crystal, space group, functional, calculated lowest direct bandgap [eV], calculated Eg (with SOC) [eV], experiment
monoclinic As2Se3, P21/c, HSE06 hybrid DFT, 2.32, 2.06, "band gap 1.99 eV (an indirect gap, at 10 K, by electroabsorption, on a single crystal); As2Se3 (phase not stated): smallest direct gap 2.0 eV (single crystal, 300 K, optical absorption)"